First-principles data

CsCl-type PdAl
functional: MACE-MPA-0 (machine-learned potential)
remark: without LO-TO splitting
highest-frequency Γ mode without LO–TO splitting: 210 cm^-1

2H-Ag, +1.2% (10-10) biaxial strain
functional: SCC-DFTB (tight binding)
remark: without LO-TO splitting
highest-frequency Γ mode without LO–TO splitting: 106 cm^-1

Cu<sub>3</sub>Ni<sub>3</sub>In<sub>2</sub>Sb<sub>2</sub> in Pmm2
functional: PET-OMat-S (machine-learned potential)
remark: without LO-TO splitting
highest-frequency Γ mode without LO–TO splitting: 252 cm^-1

LiCaP in P-62m, +1% (0001) biaxial strain
functional: DFT (PBEsol)
remark: without LO-TO splitting
highest-frequency Γ mode without LO–TO splitting: 390 cm^-1

BaAl<sub>2</sub>HfO<sub>6</sub> in R32, at the lattice parameters of BaAl<sub>2</sub>TiO<sub>6</sub>
functional: SevenNet-l3i5 (machine-learned potential)
remark: without LO-TO splitting
highest-frequency Γ mode without LO–TO splitting: 738 cm^-1

B2 CdAg, at the lattice parameters of MgAg
functional: SevenNet-l3i5 (machine-learned potential)
remark: without LO-TO splitting
highest-frequency Γ mode without LO–TO splitting: 136 cm^-1

ZrPtS<sub>4</sub> in C2/m, -0.8% uniaxial strain parallel to [001]
functional: rVV10
remark: without LO-TO splitting
highest-frequency Γ mode without LO–TO splitting: 331 cm^-1

Mg<sub>2</sub>AgCd in Fm-3m, pressure: 4 GPa
functional: PET-MAD-S 1.6 (machine-learned potential)
remark: without LO-TO splitting
highest-frequency Γ mode without LO–TO splitting: 251 cm^-1

marcasite-type RuTe<sub>2</sub>
functional: DFT (PBE)
remark: without LO-TO splitting
highest-frequency Γ mode without LO–TO splitting: 228 cm^-1
observed: RuTe2 (Pa-3): highest zone-centre phonon 247 cm⁻¹ (single crystal, 80 K, far-infrared reflectance peak)

B2 PdIn
functional: DFT (PBE)
remark: without LO-TO splitting
highest-frequency Γ mode without LO–TO splitting: 131 cm^-1

Ru<sub>5</sub>Pt<sub>3</sub> in Pmm2
functional: PET-OMAD-S (machine-learned potential)
remark: without LO-TO splitting
highest-frequency Γ mode without LO–TO splitting: 226 cm^-1

InOF in Fddd
functional: vdW-DF-C09
remark: without LO-TO splitting
highest-frequency Γ mode without LO–TO splitting: 603 cm^-1

TiMoN in I4<sub>1</sub>md
functional: SevenNet-l3i5 (machine-learned potential)
remark: without LO-TO splitting
highest-frequency Γ mode without LO–TO splitting: 572 cm^-1

AgIn in C2/m, -1.2% (001) biaxial strain
functional: DFT (r2SCAN)
remark: without LO-TO splitting
highest-frequency Γ mode without LO–TO splitting: 157 cm^-1

PtNi<sub>3</sub>HfSi in P3m1
functional: SevenNet-l3i5 (machine-learned potential)
remark: without LO-TO splitting
highest-frequency Γ mode without LO–TO splitting: 392 cm^-1

B2 RuAl, +2% (111) biaxial strain
functional: DFT (PBE)
remark: without LO-TO splitting
highest-frequency Γ mode without LO–TO splitting: 322 cm^-1

anti-K2NiF4-type Ca<sub>4</sub>Sb<sub>2</sub>O, -2% (001) biaxial strain
functional: DFT (r2SCAN)
remark: without LO-TO splitting
highest-frequency Γ mode without LO–TO splitting: 396 cm^-1

Ti<sub>3</sub>Pd<sub>3</sub>GeSi<sub>2</sub> in P-62m
functional: PET-OMat-S (machine-learned potential)
remark: without LO-TO splitting
highest-frequency Γ mode without LO–TO splitting: 369 cm^-1

cubic perovskite CaSnO3 in Pm-3m
functional: DFT (PBEsol)
remark: without LO-TO splitting
highest-frequency Γ mode without LO–TO splitting: 741 cm^-1

SrHfCu<sub>10</sub> in P6/mmm
functional: SevenNet-l3i5 (machine-learned potential)
remark: without LO-TO splitting
highest-frequency Γ mode without LO–TO splitting: 298 cm^-1

GeSb<sub>2</sub>Se<sub>4</sub> in I-4m2
functional: PET-MAD-S 1.6 (machine-learned potential)
remark: without LO-TO splitting
highest-frequency Γ mode without LO–TO splitting: 138 cm^-1

fluorite-type PtAl<sub>2</sub>, (001) in-plane biaxial strain of +2%, no out-of-plane cell relaxation
functional: PET-OMAD-S (machine-learned potential)
remark: without LO-TO splitting
highest-frequency Γ mode without LO–TO splitting: 283 cm^-1

antifluorite K<sub>2</sub>O, +1.6% [111] uniaxial strain, lateral dimensions fixed
functional: DFT-LDA
remark: without LO-TO splitting
highest-frequency Γ mode without LO–TO splitting: 235 cm^-1

NbW<sub>2</sub>Mo in P4mm
functional: DFT (PBEsol)
remark: without LO-TO splitting
highest-frequency Γ mode without LO–TO splitting: 262 cm^-1